Al7PSb6 (space group I-4m2), +1.5% uniaxial strain along [100], other dimensions held / DFT (r2SCAN) / total energy per atom referenced to zero strain 2.182 meV atom⁻¹ / uniaxial stress (+ tensile, − compressive) 1.626 GPa
tetragonal Ni<sub>2</sub>RhW (space group P4/mmm) / hybrid DFT (HSE06) / minimum optical phonon frequency ω<sub>min</sub> at the Γ point (imaginary modes negative) 130.1 cm^-1
trigonal HgPbSeTe (space group P3m1) / TPSSh / calculated VBM–CBM gap 0.28 eV
hexagonal Co<sub>3</sub>Ti<sub>3</sub>GeSi<sub>2</sub> (space group P-6) / DFT (PBEsol) / D(E) averaged from about 0.2 eV below to about 0.2 eV above E<sub>F</sub> 0.776 states/eV per atom
rhombohedral CdHgSTe (space group R3m), (0001) plane strained biaxially by +2% / DFT (PBEsol) / total energy per atom referenced to zero strain 5.224 meV atom⁻¹ / ⟨σ<sub>∥</sub>⟩ (tension positive) 1.448 GPa
Ti3V3MoNi (space group R-3) / hybrid DFT (HSE06) / calculated VBM–CBM gap 0.00 eV
tetragonal InBa<sub>2</sub>O<sub>3</sub>Br (space group P4/nmm) / DFT (r2SCAN) / atomic volume 20.2 Å3/atom
demicheleite-(Br) (bismuth sulfide bromide) / GLLB-SC / calculated VBM–CBM gap 3.38 eV; vs observed: optical gap 1.96 eV (optical absorption)
tetragonal NpAsS (space group P4/nmm), (001) plane strained biaxially by +1% / DFT (PBEsol) / ε<sub>⊥</sub> (normal to the (001) plane) -0.374 %
trigonal Al<sub>2</sub>Cr<sub>3</sub>TaC<sub>2</sub> (space group P3m1) / r²SCAN+rVV10 / D(E) averaged from about 0.2 eV below to about 0.2 eV above E<sub>F</sub> 0.651 states/eV per atom
rhombohedral lithium azide (space group R-3m), shear strain of +1.12% between the [0001] and [1-100] directions / G0W0+BSE / exciton binding energy (lowest direct state) 3.228 eV / n(589 nm) with excitonic effects 1.696
LaGa2 (space group Fd-3m) / SevenNet-l3i5 (machine-learned potential) / atomic volume 22.4 Å3/atom; vs observed: LaGa2 (P6/mmm): volume 23.71 Å³/atom (diffraction)